We ran LDA on Co2Ag3Cu11 [P3m1] (-0.8% uniaxial strain along [0001]) and found that its mean density of states in a window of roughly ±0.4 eV centred on E_F is 0.510 states/eV per atom, its electron spin polarization in an energy window around E_F is -37.03 %, its maximum local spin moment is 1.511 μ_B, its strain energy E_s is 0.538 meV/atom and its uniaxial stress σ (positive in tension) is -1.882 GPa. When Cd2HgS3 [P3m1] (+2% biaxial strain in the (0001) plane) is calculated with Stillinger-Weber (force field), the volume is 25.6 Å³/atom. We ran EAM (force field) on Fe3Co2Ni [P-3m1] (+2.25% biaxial strain in the (0001) plane) and found that its strain energy E_s is 12.69 meV/atom and its mean biaxial stress (tension positive) is 7.609 GPa. We ran PBE0 on ordered Ge0.75Si0.25 [P-6m2] (+2% uniaxial strain along [0001], other dimensions held) and found that its calculated energy band gap is 1.40 eV. We ran PW91 on Bi2Se [P-3m1] (+1.2% biaxial strain in the (10-10) plane) and found that its mean density of states in a window of roughly ±0.4 eV centred on E_F is 0.424 states/eV per atom. When Sc4AlGaN6 [C2/m] (+0.8% biaxial strain in the (001) plane) is calculated with PBEsol, the lowest ω_opt(Γ) (< 0 if imaginary) is 65.04 cm^-1, the ε_∞ (isotropic average) is 9.473 and the mean long-wavelength refractive index is 3.078. We ran MACE-MPA-0 (machine-learned potential) on WSbBr [P-6m2] (remark: doubtful: it includes the strain energy of another functional's geometry) and found that its heat of formation is 0.29 eV/atom. When WRuO4 [Cmmm] (-2.25% biaxial strain in the (100) plane, other dimensions held) is calculated with PBE, the mean density of states in a window of roughly ±0.2 eV centred on E_F is 0.462 states/eV per atom, the strain energy E_s is 24.44 meV/atom and the mean biaxial stress (tension positive) is -16.17 GPa. When rhombohedral LaOF is calculated with PBEsol (remark: without LO-TO splitting), the top zone-centre optical mode is 454 cm^-1. When ordered CuS0.5Se0.5 [P3m1] (-0.75% biaxial strain in the (0001) plane) is calculated with BLYP, the volume is 19.9 Å³/atom. When Pt3Zn3Sn2 [Pm] is calculated with SevenNet-0 (machine-learned potential), the polycrystalline shear modulus in the Voigt-Reuss-Hill approximation is 18.10 GPa and the VRH Young's modulus is 50.38 GPa. We ran SCAN on Li2AuSn [F-43m] and found that its volume is 16.4 Å³/atom. In the lab, Li2AuSn (F-43m) shows a volume of 16.68 Å³/atom (diffraction). We ran HSEsol on a sheet of SnS2 and found that its calculated minimum direct band gap is 2.666 eV. We ran PBE on rhombohedral BaTiO3 and found that its volume is 13.5 Å³/atom. Experimentally, it has a volume of 12.83 Å³/atom (diffraction). We ran PBE on a 2D sheet of Sn3GeSSe7 (-1% biaxial strain in its plane) (remark: doubtful) and found that its CBM effective mass is 0.35 m_e. When a sheet of HfPbTe2Se2 is calculated with PBE (remark: doubtful), the work function is 5.30 eV. When Na2Ba2H3F3 [P-4m2] (at 3 GPa) is calculated with mBJ, the CBM effective mass is 1.06 m_e. We ran PBEsol on a 2D sheet of V3S2Se4 (remark: doubtful) and found that its work function is 5.00 eV. When PtSi [P6_3/mmc] is calculated with PBE, the calculated energy band gap is 0.00 eV. Experimentally, PtSi (phase not stated) has a band gap of 0 eV (metallic, no gap). When a 2D sheet of CdI2 is calculated with vdW-DF-cx, the average in-plane Young's modulus of the sheet is 27.16 N/m. We ran optB88-vdW on ZrTaSiGe [Pmmm] (at 12 GPa) and found that its volume is 16.5 Å³/atom. When CdZnSSe [P3m1] is calculated with PBEsol, the heat of formation is -0.64 eV/atom. We ran PET-MAD-S 1.6+D3(BJ) (machine-learned potential) on BiSb3SeTe5 [R3m] (-1.5% uniaxial strain along [001]) and found that its volume is 32.1 Å³/atom. We ran LDA on CoPt2Ni [Pmmm] and found that its mean density of states in a window of roughly ±0.2 eV centred on E_F is 1.223 states/eV per atom, its average band velocity magnitude at E_F is 2.962 10⁵ m/s, its electron spin polarization in an energy window around E_F is -52.63 % and its maximum local spin moment is 1.886 μ_B.